Calculated properties

Within r2SCAN+rVV10, Te3O8 (C2) is found to have an E$_{form}$ of -1.03 eV atom⁻¹.
Within r2SCAN, tetragonal UOs$_2$Be$_2$ (I4/mmm) is found to have a ρ of 14.52 g/cm³, a decomposition energy (negative if stable) of 132 meV per atom, an E$_{coh}$ of 6.01 eV atom⁻¹ and a N(E$_F$) of 0.80 per eV per atom.
monoclinic Fe$_3$P$_4$Se$_2$ (P2$_1$/c) was studied in HSE06, where its computed direct band gap equals 1.91 eV.
CrO₆RuSr₂ (#148) was studied in HSE06, where its magnetic moment per atom equals 0.00 μB/atom.
Within PBE, monoclinic AlCrS$_3$ (C2) is found to have an E$_{form}$ of -0.77 eV atom⁻¹.
tetragonal W$_2$FeB$_2$ (P4/mbm) was studied in PBEsol with spin-orbit coupling in second variation, where its PBEsol orbital moment on the atom with the largest magnetic moment equals 0.124 μB.
Within PBE, hexagonal Zr$_2$SiB$_2$ (P-6m2) is found to have a B$_0$ of 170 GPa.
tetragonal YOsBe (P4/nmm) (spin polarization neglected) was studied in PBE, where its E$_{form}$ equals -0.18 eV atom⁻¹.
orthorhombic KNiCoF$_6$ (Pmmm) was studied in r2SCAN+U, where its E$_{form}$ equals -2.42 eV atom⁻¹.
Within r2SCAN+rVV10, trigonal RbAl$_2$AsO$_6$ (P-31m) is found to have a modulus of rigidity of 40 GPa and an elastic modulus of 102 GPa.
Within r2SCAN+rVV10, monoclinic Ni$_2$PdCl$_6$ (P2$_1$/m) is found to have an E$_{form}$ of -0.96 eV atom⁻¹.
Within PBE, cubic Sc$_3$TlC (Pm-3m) is found to have a magnetic moment per atom of 0.00 μB/atom.
Mg4AlSbTe4 (P3m1) was studied in r2SCAN, where its magnetic moment per atom equals 0.00 μB/atom.
tetragonal Na$_2$In$_2$GeS$_6$ (I-42d) (compare: mixture) was studied in PBEsol against the same mixture, where its energy above the competing phase assemblage at the GGA-PBEsol level equals 31 meV per atom.
brownmillerite-type Ca$_2$MnFeO$_5$ was studied in r2SCAN+U fit to orders, where its spin-wave bandwidth (total-energy mapping method) equals 76 meV, its Weiss constant from a fit to ordered spin states equals -549 K, its spin-wave speed c from a spin model fitted to the energies of magnetic orderings equals 24.0 km/s and its T_N^MF (total-energy mapping) equals 592 K.
Within r2SCAN+U+V (U and V by linear response), monoclinic Mn$_3$W$_2$Br$_{12}$ (C2/m) (element: W) is found to have a maximum local magnetic moment (r2SCAN+U+V) of 4.61 μB.
cubic Rb$_2$AgBiCl$_6$ (Fm-3m) was studied in HSE06, where its computed band-gap energy equals 2.72 eV.
Within PBE, ScInF6 (R-3) is found to have a cell volume per atom of 17.2 Å³ per atom.
Ti2ReB2 (P4/mbm) was studied in r2SCAN, where its cell volume per atom equals 11.1 Å³ per atom. Experiment gives Ti2ReB2 (P4/mbm) a volume of 11.09 Å³/atom (diffraction).
Within r2SCAN+D4, SiOCl2 (P-1) is found to have an E$_{form}$ of -2.06 eV atom⁻¹.
Within r2SCAN, cubic MnO$_2$ (Fd-3m) is found to have a ρ of 4.49 g/cm³ and an E$_{coh}$ of 4.89 eV atom⁻¹. In experiments on MnO2 (pyrolusite, P42/mnm), the density is 5.234 g/cm³ (X-ray). In experiments on MnO2 (tetragonal, P42/mnm), the cohesive energy is 4.4716 eV per atom (0 K).
Within r2SCAN, Al₆CeCo₂ (#51) is found to have a ρ of 4.72 g/cm³, an E$_{coh}$ of 4.19 eV atom⁻¹ and a N(E$_F$) of 0.66 per eV per atom.
Na2PdSe2 (P21/c) was studied in r2SCAN+rVV10, where its cell volume per atom equals 20.4 Å³ per atom.
Within r2SCAN+U, orthorhombic MgVMoO$_4$ (C222$_1$) is found to have a largest local moment of 1.69 μB, a saturation magnetic polarisation J$_s$ of 0.00 T and an energy by which FM order is favored over the best competing order of -131 meV per magnetic atom.